Computed values

Within DFT-r2SCAN, Na4BaAs2 (R-3m) (+3% biaxial strain in the (10-10) plane, other dimensions held) is found to have a CBM effective mass of 0.12 m_0.

Ga4 Nb3 Ti1 (Pmm2) was studied in PET-OMat-S (machine-learned potential) (remark: without LO-TO splitting), where its maximum zone-center phonon frequency (no LO-TO splitting) equals 288 cm^-1.

Lu6 O12 Ta1 (R-3) was studied in vdW-DF-C09, where its density of electronic states g(E) within roughly 0.4 eV on either side of the Fermi level equals 0.474 states/eV per atom.

Within DFT-PBEsol, Ba4 Mo2 O7 S1 (C2/m) is found to have a formation energy from the elements of -2.30 eV/atom.

tetragonal tungsten(VI) oxide (P4/nmm) (applied [100]–[001] shear of +4.5%) was studied in DFT-HSE06 (remark: doubtful), where its harmonic average of the effective mass of holes over crystal directions equals 1.532 m_0.

Co3NiCu2 (P4mm) was studied in DFT-r2SCAN, where its total magnetic moment per atom equals 1.03 μB per atom.

S1 Se1 Sn1 (Pm) was studied in PET-OMat-S (machine-learned potential) (remark: doubtful: it includes the strain energy of another functional's geometry), where its formation energy from the elements equals -0.34 eV/atom.

Within DFT-PBEsol, Co2 Ga1 U2 (P4/mbm) is found to have a crystallographic density Dx of 13.53 g/cm3, a mean NN distance of 2.564 Å, a unit-cell parameter a of 6.992 Å, a c lattice constant of 3.332 Å and an avg. NN distance at the Co site (9 neighbors) of 2.679 Å.

Within DFT-PBEsol, Ge2 Hg1 Mg1 P4 (I-4) (remark: without LO-TO splitting) is found to have a maximum zone-center phonon frequency (no LO-TO splitting) of 381 cm^-1.

Mo2VSi2 (P4/mbm) was studied in DFT (LDA), where its density of electronic states g(E) within roughly 0.2 eV on either side of the Fermi level equals 0.846 states/eV per atom.

Within DFT-r2SCAN, Ni2 Y3 Zn3 (P-62m) (keeping the Y3Ni2Ag3 lattice) is found to have a mean NN distance of 2.824 Å and an avg. NN distance at the Zn site (10 neighbors) of 3.031 Å.

Within SevenNet-l3i5 (machine-learned potential), Ge1 Mn1 Zr1 (I4/mmm) (ε_[001] = +0.75%, uniaxial) is found to have a cell volume per atom of 16.6 Å^3/atom.

Within PBEsol+DMFT, Co1 Ru3 W4 (I4/mmm) is found to have a highest long-lived on-site d-electron moment in the paramagnetic (PM) phase of 0.205 μ_B, a maximum short-time (τ = 0) d-shell moment of 1.531 μ_B and a m*/m_band of 1.145.

Within DD-r2SCANH, carbon ditelluride (Pbcn) is found to have a theoretical Eg of 1.93 eV.

Mg1 O8 Sb4 (P-1) was studied in MACE-MPA-0 (machine-learned potential), where its isotropic shear modulus μ (Hill approximation) equals 32.68 GPa, its Young's modulus (Voigt–Reuss–Hill average) equals 85.68 GPa, its Poisson's ratio from the Hill-averaged bulk and shear moduli equals 0.311, its vL (polycrystal) equals 4.673 km/s, its polycrystalline shear wave velocity equals 2.449 km/s and its elastic-constant Debye temperature TD equals 330.8 K.

Experiment gives SO2 (Aea2) a = 6.07, b = 5.94, c = 6.14 Å (143 K, diffraction, on the paper's own axes). Experiment gives SO2 (phase not stated) a density of 1.9 g/cm³. Within r2SCAN+D3(BJ), sulphur dioxide (Aea2) is found to have a unit-cell parameter a of 5.851 Å, a c lattice constant of 5.989 Å, a crystallographic density Dx of 2.101 g/cm3, a mean NN distance of 1.438 Å and a minimum distance from S to any other atom of 1.438 Å.